DFT results

At the PBEsol level, MnZnTe2 (R-3m) (+1.6% uniaxial strain along [0001]) shows a mean atomic volume of 22.2 Å^3/atom.

According to PET-OMat-S (machine-learned potential), the potassium praseodymium hydride KPrH$_2$ (No. 164) (at p = 1.5 GPa) has a mean atomic volume of 18.9 Å^3/atom.

According to PET-OMat-S (machine-learned potential), intermetallic W$_7$Nb (No. 115) has a mean atomic volume of 16.7 Å^3/atom.

At the PBEsol level, InGa3N4 (P3m1) (+0.5% biaxial strain in the (0001) plane) shows a mean atomic volume of 12.4 Å^3/atom.

According to PBE, the gallium scandium aluminum nitride GaSc$_4$Al$_2$N$_7$ (No. 107) has a mean atomic volume of 10.6 Å^3/atom.

According to PBE+D3(BJ), the lanthanum vanadium telluride LaVTe$_4$ (No. 10) has a mean atomic volume of 30.5 Å^3/atom.

According to r2SCAN, rock-salt InP (Fm-3m) has a mean atomic volume of 20.8 Å^3/atom. As measured, InP (F-43m) has a volume of 25.41 Å³/atom (diffraction).

According to r2SCAN, AgInAsCl (No. 156) ((0001) plane strained biaxially by -1%) has a mean atomic volume of 27.8 Å^3/atom.

At the PBEsol level, Nb$_2$NAsO (No. 10) shows a mean atomic volume of 18.0 Å^3/atom.

According to MACE-MPA-0 (machine-learned potential), intermetallic FePdNiPt (No. 123) ((001) plane strained biaxially by -2.4%) has a mean atomic volume of 13.5 Å^3/atom.

At the PBEsol level, intermetallic Co$_3$Pd (No. 44) (ISPIN = 1) shows a mean atomic volume of 11.2 Å^3/atom.

According to PBEsol, intermetallic GaAl (No. 166) ((10$\bar{1}$0) plane strained biaxially by -1.5%) has a mean atomic volume of 16.6 Å^3/atom.

According to PBE+U, the holmium europium carbide Ho$_2$Eu$_2$C$_5$ (No. 55) has a mean atomic volume of 17.8 Å^3/atom.

At the PBE+U level, the potassium manganese nickel fluoride K$_2$MnNiF$_8$ (No. 14) shows a mean atomic volume of 14.9 Å^3/atom.

At the MACE-MPA-0 (machine-learned potential) level, GeAs$_2$S$_2$Te$_2$ (No. 119) shows a mean atomic volume of 23.8 Å^3/atom.

At the PBE level, the titanium niobium nitride Ti$_4$NbN$_5$ (No. 12) ((100) plane strained biaxially by +1.5%) shows a mean atomic volume of 10.0 Å^3/atom.